Computed values

CaMgO$_2$ in R-3m was studied in DD-RSH-CAM, where its calculated band gap equals 7.77 eV.
Within vdW-DF-cx, AuCaLa$_3$ in Pm-3m (on the lattice of Sr3CaAu) is found to have a density of states within about 0.2 eV of the Fermi level of 2.542 states/eV per atom.
Within PET-OMat-S (machine-learned potential), AlGe$_5$Ni$_4$Rh$_2$ in I4/mmm is found to have an elastic constant C44 of 18.44 GPa, a Poisson's ratio (Hill average) of 0.432, a longitudinal speed of sound in a polycrystal of 4.506 km/s, a transverse speed of sound in a polycrystal of 1.558 km/s and an elastic Debye temperature of 222.6 K.
CsGa$_2$KS$_4$ in I422 was studied in PBEsol, where its mean electronic relative permittivity equals 4.743, its long-wavelength refractive index (mean over directions) equals 2.178 and its birefringence (extraordinary less ordinary index) equals 0.262.
As measured, unstrained Fe3Ge (Fm-3m) has a saturation moment per atom of 1.323 μB (saturation magnetisation). Fe3Ge in Fm-3m (+3% biaxial strain in the (110) plane) was studied in r2SCAN+SOC, where its net magnetic moment equals 1.87 μB/atom.
CGe$_2$Sn in R3m was studied in PBEsol, where its formation energy equals 0.47 eV/atom.
Within PBEsol, Ba2Ac2O4IBr in Amm2, #38 is found to have a shear modulus (Hill average) of 16.85 GPa, a Young's modulus (Hill average) of 43.50 GPa, a highest zone-centre vibration of the computed cell of 537.0 cm⁻¹, an energy of mixing from BaAcO2I and BaAcO2Br in the I4mm structure of 3.035 meV/atom, a Poisson's ratio (Hill average) of 0.290 and a longitudinal speed of sound in a polycrystal of 2.958 km/s.
Zr4CN3 in I4/mmm was studied in PET-OMat-S (machine-learned potential), where its bulk modulus equals 235 GPa.
AgCuLaSr in F-43m was studied in PBEsol, where its phonon-limited resistivity at 300 K equals 28.0 μΩ cm.
Within PBEsol, Cl$_4$I$_2$In$_2$KY in P1 is found to have a mean electronic relative permittivity of 3.896 and a long-wavelength refractive index (mean over directions) of 1.974.
Within vdW-DF3-opt1, Be2SnPbSb4 in I-4 is found to have a formation energy of 0.07 eV/atom.
TlFeB2O6 in R-3 (on the lattice of InFeB2O6) was studied in r²SCAN, where its largest spin moment on one atom equals 4.096 μB.